Simulation summary

| Compound | Space group | Case | observed | Functional | Result |
|---|---|---|---|---|---|
| Ti₂CuAl | Pmmm | - | - | PBE | lattice parameter a 2.909 Å; lattice parameter b 3.914 Å; c 5.367 Å; calculated density 5.061 g/cc; nearest-neighbor distance averaged over all atoms 2.658 Å; shortest bond length from Ti to its first coordination sphere 2.633 Å |
| MoReS₂Se₂ | P6̄m2 | +0.5% uniaxial strain along [1-100] | - | PBE+D3(BJ) | lattice parameter a 3.167 Å; c 12.50 Å; calculated density 7.730 g/cc; nearest-neighbor distance averaged over all atoms 2.468 Å; shortest bond length from Mo to its first coordination sphere 2.404 Å; maximum distance from Mo to its first-shell neighbors 2.407 Å |
| LuLaRu6Ge4 | P6/mmm | at 3 GPa | - | PBEsol | lattice parameter a 5.514 Å; c 7.517 Å; calculated density 10.16 g/cc; nearest-neighbor distance averaged over all atoms 2.577 Å; mean Ge-site bond distance (CN = 6) 2.463 Å |
| WMo₃Si₈ | C2/m | +1.6% biaxial strain in the (001) plane | - | r2SCAN | lattice parameter a 8.583 Å; lattice parameter b 3.257 Å; c 12.34 Å; calculated density 7.016 g/cc; nearest-neighbor distance averaged over all atoms 2.604 Å; shortest bond length from Si to its first coordination sphere 2.598 Å |
| Ge₉Si | R3m | - | - | LDA | lattice parameter a 3.958 Å; c 48.40 Å; calculated density 5.173 g/cc; nearest-neighbor distance averaged over all atoms 2.415 Å; shortest bond length from Si to its first coordination sphere 2.381 Å; maximum distance from Si to its first-shell neighbors 2.408 Å |
| Si₂CO₆ | C2 | at 5 GPa | - | PBEsol | lattice parameter a 7.416 Å; lattice parameter b 4.737 Å; c 5.021 Å; calculated density 3.092 g/cc; nearest-neighbor distance averaged over all atoms 1.482 Å; shortest bond length from O to its first coordination sphere 1.381 Å |
| SrB₆ | Pm3̄m | - | a = 4.195 Å, density = 3.39 g/cm³ (288 K) | PBEsol | lattice parameter a 4.175 Å; calculated density 3.478 g/cc; nearest-neighbor distance averaged over all atoms 1.889 Å; shortest bond length from B to its first coordination sphere 1.692 Å; maximum distance from B to its first-shell neighbors 1.756 Å |
| RuCoNi₂Al₅ | Pmm2 | at 16 GPa | - | PBEsol | lattice parameter a 3.879 Å; lattice parameter b 3.984 Å; c 7.780 Å; calculated density 5.694 g/cc; nearest-neighbor distance averaged over all atoms 2.318 Å; shortest bond length from Ru to its first coordination sphere 2.349 Å |
| wurtzite BeO | P63mc | -1.6% uniaxial strain along [0001] | unstrained BeO (P63mc): density = 3.02 g/cm³ (theoretical density); unstrained BeO (hP4, P63mc): a = 2.7 Å | PBEsol | lattice parameter a 2.703 Å; c 4.308 Å; calculated density 3.047 g/cc; nearest-neighbor distance averaged over all atoms 1.637 Å; shortest bond length from O to its first coordination sphere 1.637 Å; maximum distance from O to its first-shell neighbors 1.644 Å |
| VMoO5 | P4/n | -1.2% biaxial strain in the (001) plane | unstrained VMoO5 (P4/n): a = 6.608, c = 4.265 Å | rev-vdW-DF2 | lattice parameter a 6.515 Å; c 4.349 Å; calculated density 4.082 g/cc; nearest-neighbor distance averaged over all atoms 1.734 Å; shortest bond length from V to its first coordination sphere 1.617 Å; maximum distance from V to its first-shell neighbors 1.617 Å |
| YAlGe | Cmcm | - | a = 4.05, b = 10.44, c = 5.765 Å (cell quoted from a 1990 structure determination, on the paper's own axes) | PBEsol | lattice parameter a 4.030 Å; lattice parameter b 10.32 Å; c 5.728 Å; calculated density 5.259 g/cc; nearest-neighbor distance averaged over all atoms 2.771 Å |
| Y2Al2GeSi | Amm2 | at 16 GPa | - | PBEsol | lattice parameter a 5.447 Å; lattice parameter b 3.846 Å; c 9.784 Å; calculated density 5.387 g/cc; nearest-neighbor distance averaged over all atoms 2.622 Å; shortest bond length from Ge to its first coordination sphere 2.579 Å |